Simulation summary

When tetragonal potassium strontium ruthenium arsenide KSrRu4As4 (P4/mmm, no. 123) is calculated with r2SCAN, the G is 32 GPa and the tensile modulus is 82 GPa. We ran r2SCAN on tetragonal strontium cobalt copper phosphide SrCoCuP2 (P4/nmm, no. 129) and found that its G is 43 GPa and its tensile modulus is 109 GPa. We ran r2SCAN on hexagonal scandium platinum germanide ScPt2Ge (P63/mmc, no. 194) and found that its G is 65.5 GPa and its tensile modulus is 174 GPa. We ran PBE on tetragonal NbSiAs (P4/nmm, no. 129) and found that its G is 101 GPa and its tensile modulus is 247 GPa. When rhombohedral scandium chromium fluoride ScCrF6 (R32, no. 155) is calculated with r2SCAN+U, the G is 34.1 GPa and the tensile modulus is 69 GPa. We ran r2SCAN+rVV10 on orthorhombic GaAsO3 (Pnma, no. 62) and found that its G is 86 GPa and its tensile modulus is 215 GPa. We ran r2SCAN on rhombohedral sodium gallium hydride NaGa2H7 (R-3, no. 148) and found that its G is 4 GPa and its tensile modulus is 11 GPa. We ran PBE on ErRh2Si (Pnma) and found that its G is 57.1 GPa and its tensile modulus is 153 GPa. When hexagonal Zr-Cu-In compound Zr6CuIn2 (P-62m, no. 189) is calculated with r2SCAN, the G is 50.9 GPa and the tensile modulus is 132 GPa. When EuAuIn4 (Cmcm) is calculated with r2SCAN, the G is 26 GPa and the tensile modulus is 67 GPa. Measurements on Mg2B2O5 (phase not stated) find a Young's modulus of 264.6 GPa (single crystal, whisker, along whisker axis). We ran r2SCAN on Mg2B2O5 (P-1) and found that its G is 66 GPa and its tensile modulus is 170 GPa. When tetragonal WOF4 (I4, no. 79) is calculated with r2SCAN+rVV10, the G is 18 GPa and the tensile modulus is 43 GPa. We ran PBE on PbFCl-type LaSF and found that its G is 42 GPa and its tensile modulus is 109 GPa. We ran r2SCAN on UIn3 (Pm-3m) and found that its G is 43.8 GPa and its tensile modulus is 108 GPa. When TaRh2Zn (I4/mmm) is calculated with r2SCAN, the G is 94.8 GPa and the tensile modulus is 251 GPa. When CeAlF6 (R-3) is calculated with r2SCAN+U, the G is 19.3 GPa and the tensile modulus is 37 GPa. We ran r2SCAN on tetragonal chromium boride Cr2B (I4/mcm, no. 140) and found that its G is 204.7 GPa and its tensile modulus is 505 GPa. We ran r2SCAN on tetragonal calcium iridium zinc germanide CaIr4Zn2Ge2 (I4mm, no. 107) and found that its G is 71 GPa and its tensile modulus is 187 GPa. When rhombohedral iron nickel silicide FeNiSi2 (R3, no. 146) is calculated with r2SCAN, the G is 123 GPa and the tensile modulus is 312 GPa. In experiments on GdB6 (Pm-3m), the Young's modulus is 209 GPa (polycrystal, 96.7% dense). We ran PBE on GdB6 (Pm-3m) and found that its G is 97 GPa and its tensile modulus is 244 GPa. We ran r2SCAN on hexagonal lithium yttrium copper germanide Li2Y3CuGe3 (P-6m2, no. 187) and found that its G is 46.8 GPa and its tensile modulus is 116 GPa. We ran r2SCAN on orthorhombic scandium zirconium tantalum boride ScZrTaB6 (Amm2, no. 38) and found that its G is 244 GPa and its tensile modulus is 553 GPa. When CrBeB (Pnma) (no spin) is calculated with r2SCAN, the G is 202 GPa and the tensile modulus is 479 GPa. We ran r2SCAN on Mg2Ti2NbN5 (I41/a) and found that its G is 180 GPa and its tensile modulus is 433 GPa. When monoclinic Y2Te4O11 (C2/c, no. 15) is calculated with r2SCAN, the G is 41 GPa and the tensile modulus is 101 GPa. When orthorhombic rubidium gold oxide RbAuO2 (Cmcm, no. 63) is calculated with r2SCAN+rVV10, the G is 15 GPa and the tensile modulus is 39 GPa. We ran r2SCAN on monoclinic lithium tantalum oxide Li3TaO4 (P2/c, no. 13) and found that its G is 62 GPa and its tensile modulus is 153 GPa. We ran r2SCAN on rhombohedral Ni-Ga compound Ni2Ga5 (R-3m, no. 166) (nonmagnetic calculation) and found that its G is 41 GPa and its tensile modulus is 107 GPa. We ran r2SCAN on monoclinic sodium calcium scandium oxide NaCaScO3 (C2, no. 5) and found that its G is 83.6 GPa and its tensile modulus is 204 GPa. We ran r2SCAN+rVV10 on Li2SiTeO6 (C2) and found that its G is 43 GPa and its tensile modulus is 113 GPa. We ran r2SCAN+rVV10 on TlAsO3 (P-31c) and found that its G is 32 GPa and its tensile modulus is 76 GPa. We ran r2SCAN on orthorhombic lutetium chromium iron silicide Lu2CrFeSi4 (Amm2, no. 38) (nonmagnetic calculation) and found that its G is 51 GPa and its tensile modulus is 134 GPa.